PET-MAD-S 1.6 (machine-learned potential) run on Nb1 Pt3 (P4/mmm) finished: cell volume per atom = 15.9 Å³/atom; vs experiment: Nb1 Pt3 (P21/m): volume = 15.35 Å³/atom (diffraction)
rigid-ion Morse (force field) run on Mg1 O2 Zn1 (P3m1), 2/2 superlattice finished: cell volume per atom = 11.8 Å³/atom
LDA run on Cu2 S2 Si1 Te1 (Imm2), under 8 GPa pressure finished: cell volume per atom = 17.7 Å³/atom
r²SCAN+D3(BJ)-ATM run on gold monocyanide (AuCN) (R3m) finished: cell volume per atom = 18.5 Å³/atom
SevenNet-0 (machine-learned potential) run on trirubidium arsenate (Rb₃AsO₄) (P6₃) finished: cell volume per atom = 26.9 Å³/atom
HSE06 run on C4 Si1 Ti1 V2 (P3m1), +2.25% strain applied along the [0001] axis finished: cell volume per atom = 11.5 Å³/atom
WC run on BaAgSn (P4/nmm) finished: cell volume per atom = 30.5 Å³/atom
vdW-DF2 run on K2TeCl4 (I4/mmm) finished: cell volume per atom = 31.9 Å³/atom
HSE06 run on Sn1 Zr3 (Pm3̄m) finished: cell volume per atom = 22.2 Å³/atom; vs experiment: Sn1 Zr3 (Pm-3n): volume = 22.31 Å³/atom (diffraction)
N12 run on Al3 As2 Ga1 N2 (Cmm2) finished: cell volume per atom = 15.3 Å³/atom
MACE-MPA-0 (machine-learned potential) run on La1 Ni1 Si1 (Fdd2) finished: cell volume per atom = 20.5 Å³/atom
HSE06 run on H6 Mn2 Sr1 (P6/mmm) finished: cell volume per atom = 10.6 Å³/atom